DFT results

rock-salt ScN (Fm-3m) | GGA-PBE | cell volume per atom: 11.5 Å3/atom; vs measured: volume = 10.94 Å³/atom (diffraction)
Be<sub>2</sub>HgP<sub>2</sub> (#164) | PET-MAD-S 1.6 (machine-learned potential) | cell volume per atom: 15.6 Å3/atom
InTaN<sub>2</sub> (#156) | GGA-PBEsol | cell volume per atom: 17.8 Å3/atom
Pd, +0.75% biaxial strain parallel to (001) | WC | cell volume per atom: 14.8 Å3/atom; vs measured: unstrained Pd (Fm-3m): volume = 14.71 Å³/atom (diffraction)
vacancy-ordered double perovskite SnCs<sub>2</sub>Cl<sub>6</sub>, +0.5% biaxial strain parallel to (001) | AM05 | cell volume per atom: 34.0 Å3/atom; vs measured: unstrained SnCs2Cl6 (Fm-3m): volume = 30.77 Å³/atom (diffraction)
TaHf<sub>2</sub>C<sub>2</sub>N (#164) | PET-OMAD-S (machine-learned potential) | cell volume per atom: 11.5 Å3/atom
nickeline (NiAs) (#194), uniaxial [0001] strain of +0.75% | CHGNet 0.3.0 (machine-learned potential) | cell volume per atom: 14.4 Å3/atom; vs measured: unstrained NiAs (P63/mmc): volume = 14.07 Å³/atom (diffraction)
rock-salt TaC (#225) | PET-OMat-S (machine-learned potential) | cell volume per atom: 11.2 Å3/atom; vs measured: volume = 11.04 Å³/atom (diffraction)